Calculated properties

DFT-r2SCAN gives a (112̄0)-oriented film of Cs1 F6 Pt1 (around 8 Å in thickness, indices relative to the ordered structure's axes) a vacuum work function of 8.22 eV. DFT-r2SCAN predicts that Al1 Hf2 Si2 (Immm, no. 71) has a DOS near EF (about ±0.4 eV) of 0.400 states/eV per atom. WC predicts that vanadium substituting for Si in α-quartz SiO₂ (P3₂21, no. 154) (1 in every 9 substituted) has a calculated energy separation between the highest filled and lowest empty states of 0.164 eV. DD-RSH-CAM gives a neutral Y vacancy in YSeF (P4/nmm) (24-atom cell) a calculated energy separation between the highest filled and lowest empty states of 0.000 eV. DFT-HSE06 gives Al2 Ga3 In1 N6 (P31m, no. 157) a calculated band-gap energy of 3.38 eV. DFT-r2SCAN predicts that O substituting for P (O_P) (site 3 of 3) in Al7 N4 P3 (Cm, no. 8) (1 in every 6 substituted) has a ΔE_sub of -3.30 eV. DFT-HSE06 predicts that a neutral Nb vacancy (V_Nb) (site 1 of 4) in C1 Hf2 N5 Nb4 (P3m1, no. 156) (cell size N_atoms = 48) has a DOS near EF (about ±0.4 eV) of 0.217 states/eV per atom. r²SCAN+rVV10 gives Al1 Sc5 Zn4 (P4/mmm, no. 123) a calculated band-gap energy of 0.00 eV. HISS gives P substituting for Si (P_Si) in a sheet of C1 Si1 (doped with 2.78% phosphorus) an ionization potential of 3.43 eV. DFT-PBEsol predicts that a neutral S vacancy (next to 3 Sn) in HfSn3S6Se2 (C2/m) (24-atom cell, from the pure elements) has a defect formation energy of 1.35 eV. DFT-HSE06 gives Mg1 N2 Sn1 (Pna2₁, no. 33) a calculated band-gap energy of 2.32 eV. Experimentally, Mg1 N2 Sn1 (alloy, Fm-3m) has a band gap of 2.3 eV. PET-OMat-S (machine-learned potential) gives HfZr5FeNi (Fmm2) an alloy formation enthalpy from the I4/mmm parent compounds Hf₆FeNi and Zr₆FeNi of 6.668 meV per atom. SevenNet-0 (machine-learned potential) predicts that Ge1 Ni3 Si2 (P2₁/m, no. 11) has a minimum optical phonon frequency ω_min at the Γ point (imaginary modes negative) of 90.24 cm-1. DFT-r2SCAN predicts that a (101̄0)-oriented As1 Hf1 Rh1 surface (P6̄2m, no. 189) (slab thickness = 5.7 Å) has a vacuum work function of 3.83 eV. PET-OMat-S (machine-learned potential) predicts that Pt2 Rh1 Zn3 (P4/mmm, no. 123) (remark: without LO-TO splitting) has a maximum zone-center phonon frequency (no LO-TO splitting) of 213 cm-1. r²SCAN+SOC predicts that La substituting for Hf (La_Hf) in Hf3 N1 Zn3 (Fd3̄m, no. 227) (1 in every 12 substituted) (remark: doubtful: it includes the strain energy of another functional's geometry) has a ΔE_sub of 1.75 eV. DFT-HSE06 gives a neutral In-on-Sb antisite (site 1 of 2) in In4AsSb3 (P-1) (32-atom cell, from the pure elements) (remark: doubtful: it includes the strain energy of another functional's geometry) a defect formation energy of -0.06 eV. DFT-PBEsol gives Ba1 Bi2 Ca2 S1 Sr1 (Fmm2, no. 42) a hole effective mass mh* harmonically averaged over directions of 0.387 m₀ and an alloy formation enthalpy from the I4/mmm parent compounds Sr₂Ca₂Bi₂S and Ba₂Ca₂Bi₂S of 1.260 meV per atom. DFT-PBEsol predicts that ZrNiSi (I4/mmm) has a second-order elastic constant C33 of 327.1 GPa, a second-order elastic constant C44 of 101.5 GPa, a Poisson's ratio (Hill) of 0.254, a longitudinal sound speed in the polycrystalline material of 6.751 km/s, an isotropic aggregate VS of 3.876 km/s and a Debye temperature ΘD from the average sound velocity of 521.8 K. DFT-PBEsol predicts that Au1 Pd1 Ti4 (P4/mmm, no. 123) has a second-order elastic constant C33 of 160.9 GPa, a second-order elastic constant C44 of 95.53 GPa, a Poisson's ratio (Hill) of 0.339, a longitudinal sound speed in the polycrystalline material of 5.129 km/s, an isotropic aggregate VS of 2.534 km/s and a Debye temperature ΘD from the average sound velocity of 335.5 K. TASK predicts that Nb substituting for Si in In2Si2O7 (C2/m) (25% Nb) has a net spin magnetisation per cell of 1 μB and a largest atomic spin magnetic moment of 0.767 μB. HISS gives a (010)-oriented Ga1 Mg2 Mn1 N4 surface (Pmn2₁, no. 31) (slab thickness = 11.4 Å) a CBM depth below vacuum of 2.88 eV. r²SCAN+D3(BJ)-ATM predicts that a neutral In-on-Sn antisite (In_Sn) in In5 Sn1 Y2 (Pbam, no. 55) (cell size N_atoms = 32) has a DOS near EF (about ±0.4 eV) of 0.385 states/eV per atom. OFR2 gives Cu substituting for Si (Cu_Si) in B2 FeSi (1 in every 16 substituted) a DOS near EF (about ±0.4 eV) of 0.278 states/eV per atom.